Computed values

Co2 Fe3 Pd5 [C2/m], +1.6% (100) biaxial strain, out-of-plane dimension fixed; LDA; net magnetic moment μ: 1.46 μB per atom
As3 Mn4 Na4 P1 [Pmm2], ferromagnetic order; optB88-vdW; net magnetic moment μ: 0.50 μB per atom
CoCuGeSi [Pmc21]; PBEsol; DOS within ~0.2 eV of EF: 0.317 states/eV per atom
epsilon-Bi2O3; PBE+D3(BJ); calculated VBM–CBM gap: 2.19 eV [measured: Bi2O3 (P21/c): band gap = 2.8 eV (approximate)]
N2 Na1 Nb1 [R-3m], ε_biax = +2% in the (0001) plane; PBEsol; electron band mass: 0.68 m_0
Al1 C2 V1 [P3m1], ε_biax = +1% in the (0001) plane; PBE; unit-cell parameter a: 3.413 Å; unit-cell parameter c: 9.136 Å; theoretical density: 3.674 g/cm³; mean nearest-neighbor separation: 1.951 Å; minimum first-shell distance around Al: 1.978 Å; longest Al–neighbour distance in the first coordination sphere: 2.160 Å
C6 Si5 Sn1 [P3m1], ε_biax = -1.5% in the (10-10) plane; r2SCAN; mean atomic volume: 11.0 Å3/atom
TiSiO4 [P-6m2]; PBE (remark: doubtful); electron band mass: 6.90 m_0
Ag1 Ta1 W3 [Cm], +2% [001] uniaxial strain; PBE (remark: doubtful: the average over energy may be far from the value at the Fermi level itself, and can even change the other way); DOS within ~0.2 eV of EF: 0.655 states/eV per atom
Ag4 Al1 O6 V1 [F222], using the Na4AlVO6 cell parameters; PBE (remark: doubtful: the gap is so narrow that the bands may be crossed or inverted); calculated Eg^dir: 0.153 eV
Al1 Ga1 N2 [P3m1], P3m1-ordered, unlike-pair fraction 17%; PBE; theoretical density: 4.625 g/cm³; mean nearest-neighbor separation: 1.926 Å; unit-cell parameter a: 3.173 Å; unit-cell parameter c: 15.41 Å
Ag1 Au3 Pd1 [P3m1]; PET-OMat-S (machine-learned potential) (remark: without LO-TO splitting); highest Γ-point phonon frequency: 169 cm⁻¹
AuAg3 [Pmmn], +2.4% uniaxial strain along [010], other dimensions held; EAM (force field); E(ε) − E(0): 4.899 meV/atom; applied uniaxial stress (σ > 0 for tension): 3.735 GPa
Al1 In1 N2 [P2/m], P2/m-ordered, unlike-pair fraction 67%; PBEsol; theoretical density: 6.581 g/cm³; mean nearest-neighbor separation: 2.142 Å; unit-cell parameter a: 5.409 Å; cell parameter along the b axis: 3.110 Å; unit-cell parameter c: 7.641 Å; angle between the a and c axes of the conventional cell: 90.21 °
Al2 Nb1 O8 Ta1 [Cm], ε_biax = -1% in the (010) plane; PBE; longest O–neighbour distance in the first coordination sphere: 2.174 Å; strain perpendicular to the (010) plane: 0.656 %
fcc Co; LDA; DOS within ~0.2 eV of EF: 1.100 states/eV per atom; avg. Fermi velocity vF: 3.919 10⁵ m/s; spin polarisation of the electronic states near the Fermi level: -73.48 %; Hill-averaged shear modulus GH: 122.4 GPa; Hill-averaged Young's modulus: 318.0 GPa; C11: 361.4 GPa [measured: Young's modulus = 199.7 GPa (β (fcc), 298 K), C11 = 225 GPa (298 K); Co (P63/mmc): shear modulus = 75 GPa]
Cr1 Mo1 N2 [P6_3/mmc], +3.6% (0001) biaxial strain, out-of-plane dimension fixed; LDA (VWN); DOS within ~0.2 eV of EF: 0.695 states/eV per atom
Mo3 S4 Te4 W1 [Pm], +3% (001) biaxial strain, out-of-plane dimension fixed; rev-vdW-DF2; mean nearest-neighbor separation: 2.541 Å; minimum first-shell distance around Mo: 2.435 Å; longest Mo–neighbour distance in the first coordination sphere: 2.755 Å
Al2 Co1 Ru1 [P4/mmm], external pressure of 9 GPa; PBEsol; wavenumber of the lowest-lying optical phonon at the Brillouin zone centre (negative if imaginary): 196.8 cm⁻¹
ScAl5N6 [C2/m]; GW (G₀W₀@PBE); calculated VBM–CBM gap: 4.29 eV
LiLaW2Se8 [I-4]; PET-OMat-S (machine-learned potential); enthalpy of formation: -0.60 eV atom⁻¹
SnGeSi2O8 [Pmmm], +1% biaxial strain in the (001) plane; PBEsol; hole effective mass (harmonic mean over directions): 1.446 m_0; E(ε) − E(0): 3.691 meV/atom; average in-plane stress (tensile positive): 6.673 GPa
Fe3Co4Ni5 [Pmmm]; MACE-MPA-0 (machine-learned potential); enthalpy of formation: -0.04 eV atom⁻¹
C3 Mo2 Nb3 W1 [P3m1]; PBE; enthalpy of formation: -0.35 eV atom⁻¹